Simulation summary

With PET-MAD-S 1.6 (machine-learned potential), we obtain for orthorhombic GeSi3 in Pmc21 a mean atomic volume of 21 A^3/atom.
With rVV10, we obtain for B11 TiAg a mean atomic volume of 18 A^3/atom. In experiments on TiAg (P4/mmm), the volume is 17.17 Å³/atom (diffraction).
With PBE, we obtain for hcp palladium in P63/mmc a mean atomic volume of 15 A^3/atom. In experiments on Pd (Fm-3m), the volume is 14.75 Å³/atom (diffraction).
With PET-OMAD-S (machine-learned potential), we obtain for α-Zn3P2 in P42/nmc (-0.8% biaxial strain in the (001) plane) a mean atomic volume of 18 A^3/atom. In the lab, unstrained Zn3P2 (P42/nmc) shows a volume of 18.59 Å³/atom (diffraction).
Calculations on tetragonal Pb2ZrNbO6 in P4mm with MACE-MPA-0 (machine-learned potential) yield a mean atomic volume of 15 A^3/atom.
With PET-OMAD-S (machine-learned potential), we obtain for tetragonal indium(II) telluride (-2.25% strain applied along the [110] axis) a mean atomic volume of 30 A^3/atom. In the lab, unstrained InTe (Fm-3m) shows a volume of 29.22 Å³/atom (diffraction).
With r2SCAN, we obtain for hcp scandium a mean atomic volume of 25 A^3/atom. Measurements on Sc (P63/mmc) find a volume of 24.81 Å³/atom (diffraction).
With r2SCAN, we obtain for rhombohedral HgZnSeTe in R3m a mean atomic volume of 29 A^3/atom.